Calculated properties

When I₂Se₂V in C2/m is calculated with DFT-HSE06, the computed least direct gap is 2.04 eV.
When MnTh2GeO3 in P4/nmm is calculated with DFT-r2SCAN, the largest atomic moment is 3.72 μB, the magnetisation is 0.00 T, the size of the spin polarisation at Fermi level is 0.0 % and the lead of parallel spins over the best other order is -294.1 meV per magnetic atom.
When K₃SbS₃ (potassium trithioantimonate(III)) in R3c is calculated with DFT-r2SCAN, the volume is 30.2 Å³/atom.
We ran DFT-r2SCAN on SrCN₂ (strontium carbodiimide) in I4/mcm and found that its computed least direct gap is 3.69 eV.
When GeI₂La₂ in P-3m1 (start: r²SCAN) is calculated with G0W0@r2SCAN, the least direct gap by G0W0 from r2SCAN is 0.67 eV and the excess of the least direct gap over the band gap by G0W0 from r2SCAN is 0.11 eV.
When parkerite-type Bi₂Ni₃S₂ is calculated with DFT-PBE, the net moment is 0.00 μB/atom.
We ran DFT-HSE06 on lithium titanium sulfide (Li₂TiS₃) in C2/m and found that its volume is 16.2 Å³/atom.
We ran DFT-r2SCAN on cesium palladium sulfide (CsPd₃S₄) in P6/mmm and found that its energy of formation is -0.60 eV/atom.
When BaPa2O6 in P-3m1 is calculated with DFT-HSE06, the computed least direct gap is 5.03 eV.
We ran DFT-r2SCAN on perovskite GaO₃Y in Pnma and found that its shear modulus is 94 GPa and its Young's modulus is 244 GPa.
When LiGd2Al in Fm-3m is calculated with DFT-r2SCAN, the computed band gap is 0.00 eV.
When BBrF₆S in P2₁/m is calculated with r2SCAN+D4, the computed least direct gap is 4.56 eV.
When Ba₂F₂O₂ in I4/mmm is calculated with DFT-r2SCAN, the density is 5.43 g/cm³, the energy above competing phases is 207 meV/atom and the cohesive energy is 4.85 eV/atom.
We ran DFT-HSE06 on LaSeF in P63/mmc and found that its computed least direct gap is 2.60 eV. As measured, LaSeF (P63/mmc) has a band gap of 2.81 eV (powder, diffuse reflectance).
When sodium tungsten oxide (NaW₂O₆) in Cmcm is calculated with r2SCAN+U, the net moment is 0.01 μB/atom.
When AlHTe in Pmn21 is calculated with DFT-HSE06, the computed least direct gap is 3.82 eV, the density is 3.10 g/cm³ and the energy above competing phases is 27 meV/atom.
We ran optB86b-vdW on BrClSn in Amm2 and found that its volume is 28.0 Å³/atom.
We ran DFT-r2SCAN on lanthanum cobalt platinum oxide (La₂CoPtO₆) in R-3 and found that its density is 8.38 g/cm³ and its cohesive energy is 5.90 eV/atom.
We ran r2SCAN+rVV10 on Cl₂O₁₁Te₄Zr₂ in P-1 and found that its volume is 16.8 Å³/atom. Experimentally, Cl2O11Te4Zr2 (P-1) has a volume of 16.95 Å³/atom (100 K, diffraction).
We ran DFT-r2SCAN on K₃W₂Cl₉ (tripotassium nonachloroditungstate) in R32 and found that its density is 3.01 g/cm³, its energy above competing phases is 65 meV/atom and its cohesive energy is 3.66 eV/atom.
We ran DFT-r2SCAN on lanthanum ruthenium cadmium hydride (LaRuCdH₆) in F-43m and found that its volume is 10.5 Å³/atom.
We ran G0W0@r2SCAN, before the exciton on BaB2O4 in Pnnm and found that its computed band gap by G0W0, before the exciton is 7.85 eV.
When lanthanum yttrium beryllium oxide (LaY₃Be₂O₈) in P2₁ is calculated with DFT-HSE06, the computed band gap is 5.93 eV.
We ran r2SCAN+rVV10 on K₂Se (dipotassium selenide) in P4₂/mnm and found that its energy of formation is -1.17 eV/atom. In the lab, K2Se (Fm-3m) shows a formation enthalpy of -395 kJ/mol (298 K).